Simulation summary

At the DFT-PBEsol level, hexagonal CeAuSn (space group P63mc, #186) (uniaxial strain ε = +1% along [0001]) shows a magnetic moment of 0.33 μB/atom.
According to DFT-r2SCAN, MgO (remark: doubtful: it includes the strain energy of another functional's geometry) has an enthalpy of formation of -3.04 eV atom⁻¹. In experiments on MgO (Fm-3m), the formation enthalpy is -143.84 kcal/mol, or -3.1188 eV/atom (periclase).
According to DFT-PBE, monoclinic NbVO5 (space group Cm, #8) (sheared by +4.5% between the [010] and [100] axes) has a me* of 1.58 m₀.
According to optB88-vdW, monoclinic HfSn2SiO8 (space group P2/m, #10) has a hole eff. mass (directional harmonic avg.) of 1.906 m₀.
At the DFT-PBE level, trigonal SrCd2Sb2 (space group P-3m1, #164) shows a volume per atom of 31.9 Å3/atom. When it is measured, the volume is 30.04 Å³/atom (diffraction).
According to DFT-PBE, hexagonal TiMoGe2 (space group P-6m2, #187) (+2.4% (0001) biaxial strain, out-of-plane dimension fixed) has a N(E) within ~0.2 eV of EF of 0.673 states/eV per atom, an average band velocity magnitude at EF of 3.348 10⁵ m/s, an E_strain of 15.50 meV per atom and a mean in-plane stress (negative in compression) of 5.983 GPa.
According to PBE+D3(BJ), rhombohedral InGaPSb (space group R3m, #160) (uniaxial strain ε = -2.4% along [0001]) has a volume per atom of 27.2 Å3/atom.
At the DFT-PBE level, tetragonal MnNb2O6 (space group P42/mnm, #136) shows a largest single-site spin moment (m_max) of 4.558 μ_B.
At the rev-vdW-DF2 level, trigonal W2Mo2SeTe7 (space group P3m1, #156) (under biaxial strain of -1% in the (0001) plane) shows a me* of 0.54 m₀.
According to DFT (LDA), tetragonal HfZrO4 (space group P-4m2, #115) (under biaxial strain of -1.5% in the (001) plane) (remark: without LO-TO splitting) has a highest optical phonon frequency at Γ of 699 cm^-1.
According to DFT-PBEsol, hexagonal Sb (space group P6/mmm, #191) has a theoretical VBM–CBM gap of 0.00 eV. As measured, Sb (amorphous) has a band gap of 0.1 eV.
According to DFT-PBEsol, triclinic SnGeS2 (space group P1, #1) has a hole eff. mass (directional harmonic avg.) of 0.401 m₀.